First-principles data

Crystal  Symmetry  System  observed  Functional  Remark  Result
hexagonal cesium tetrafluoroaluminate  -  Ga dopant on an Al site (Ga_Al), 1 in 6  -  HSE06  -  calculated largest energy gap near the Fermi level 8.895 eV; calculated energy gap between occupied and unoccupied states 8.895 eV
Cd2HgS3  Cm  -  -  M11  -  calculated largest energy gap near the Fermi level 6.362 eV; calculated energy gap between occupied and unoccupied states 6.362 eV
Ca5Se4Te  I4/m  neutral H interstitial defect (H_i), 30-atom cell  -  HSE06  doubtful  calculated largest energy gap near the Fermi level 1.433 eV
K3OBr  Pm-3m  S dopant on an O site (S_O), 12.5% S  -  PBE0  -  calculated largest energy gap near the Fermi level 2.832 eV; calculated energy gap between occupied and unoccupied states 2.832 eV
Pb3Zr2TiO9  Cm  In dopant on a Zr site (In_Zr), 1 in 6  -  HSE06  -  calculated largest energy gap near the Fermi level 3.482 eV; calculated energy gap between occupied and unoccupied states 0.000 eV
Cd3Zn2SSe4  Cm  neutral Zn on the Cd site (Zn_Cd) (next to 4 Se), 30-atom cell  -  HSE06  -  calculated largest energy gap near the Fermi level 1.705 eV; calculated energy gap between occupied and unoccupied states 1.705 eV
WO3 (tungsten trioxide)  P63cm  -  WO3 (P21/c): band gap = 2.6 eV (n-type)  HSE06  -  calculated largest energy gap near the Fermi level 3.228 eV; calculated energy gap between occupied and unoccupied states 3.228 eV
GaVO4 (gallium vanadate)  Pnc2  Si dopant on a Ga site (Si_Ga), 25% Si  -  rSCAN  -  calculated largest energy gap near the Fermi level 1.449 eV; calculated energy gap between occupied and unoccupied states 0.445 eV
Mg2Cd2SeTe3  C2  neutral Mg on the Cd site (Mg_Cd) (next to 4 Te), 32-atom cell  -  HSE06  -  calculated largest energy gap near the Fermi level 2.091 eV; calculated energy gap between occupied and unoccupied states 2.091 eV
AgZnPS4  I-4  Ge dopant on a P site (Ge_P), 1 in 5  undoped AgZnPS4 (phase not stated): band gap = 2.76 eV  BLYP  -  calculated largest energy gap near the Fermi level 2.550 eV; calculated energy gap between occupied and unoccupied states 0.000 eV
MgHgZn4Te6  P3m1  Au substituting for Mg, 1 in 4  -  LDA  -  calculated largest energy gap near the Fermi level 0.383 eV; calculated energy gap between occupied and unoccupied states 0.000 eV
CuBC4N4 (copper(I) tetracyanoborate)  P-43m  Cl dopant on a N site (Cl_N), 1 in 16  -  DD-r2SCANH  -  calculated largest energy gap near the Fermi level 4.973 eV; calculated energy gap between occupied and unoccupied states 4.973 eV; total spin moment ms of the cell 2 μB; largest on-site spin moment 0.895 μB
Ga2AlAs3  R3  Sn substituting for Al (site 1 of 2), 1 in 8  -  HSE06  -  calculated largest energy gap near the Fermi level 1.344 eV; calculated energy gap between occupied and unoccupied states 0.000 eV
rhombohedral lanthanum aluminate  -  Ru dopant on an Al site (Ru_Al), 25% Ru  undoped LaAlO3 (R-3c): band gap = 5.6 eV (single crystal, optical measurement)  HSE06  doubtful  calculated largest energy gap near the Fermi level 1.845 eV
CaLaAgSe3  P21/m  Te substituting for Se (next to 1 Ag), 1 in 12  -  PBEsol  -  calculated largest energy gap near the Fermi level 0.853 eV; calculated energy gap between occupied and unoccupied states 0.853 eV
Li2BeSiTe4  I-4  Co substituting for Li (site 1 of 2), 1 in 8  -  r2SCAN0  doubtful  calculated largest energy gap near the Fermi level 1.609 eV
CaMoO4  C2/m  W substituting for Mo (site 1 of 2), 25% W  undoped CaMoO4 (I41/a): band gap = 3.87 eV (powder, optical band gap)  AM05  -  calculated largest energy gap near the Fermi level 4.173 eV; calculated energy gap between occupied and unoccupied states 4.173 eV
Cd4SeTe3  Pc  neutral Cd on the Te site (Cd_Te) (site 3 of 3), 32-atom cell  -  HSE06  -  calculated largest energy gap near the Fermi level 0.473 eV; calculated energy gap between occupied and unoccupied states 0.000 eV
LiAlSi2O6  C222  Ge dopant on an Al site (Ge_Al), 1 in 4  -  DD-RSH-CAM  -  calculated largest energy gap near the Fermi level 4.949 eV; calculated energy gap between occupied and unoccupied states 3.790 eV; total spin moment ms of the cell 1 μB; largest on-site spin moment 0.302 μB
ZrSn3S5Se3  P3m1  -  -  HSE06+D3  -  calculated largest energy gap near the Fermi level 1.540 eV; calculated energy gap between occupied and unoccupied states 1.540 eV
CsRbK2OI2  I4mm  neutral O self-interstitial (O_i), 35-atom cell  -  DD-PBE0  -  calculated largest energy gap near the Fermi level 4.080 eV; calculated energy gap between occupied and unoccupied states 4.080 eV
TiPtS3Se  Cm  neutral Pt vacancy (V_Pt), 36-atom cell  -  LDA  -  calculated largest energy gap near the Fermi level 0.391 eV; calculated energy gap between occupied and unoccupied states 0.391 eV
β-hafnium molybdate  C2/c  P dopant on an O site (P_O) (3-fold site), 1 in 32  -  HISS  -  calculated largest energy gap near the Fermi level 2.450 eV; calculated energy gap between occupied and unoccupied states 2.450 eV; total spin moment ms of the cell 1 μB; largest on-site spin moment 0.480 μB
wolframite-type gallium tantalate  P2/c  Zr dopant on a Ga site (Zr_Ga), 25% Zr  undoped GaTaO4 (P2/c): band gap = 4.61 eV (powder, diffuse reflectance)  HSE06  -  calculated largest energy gap near the Fermi level 4.721 eV; calculated energy gap between occupied and unoccupied states 0.000 eV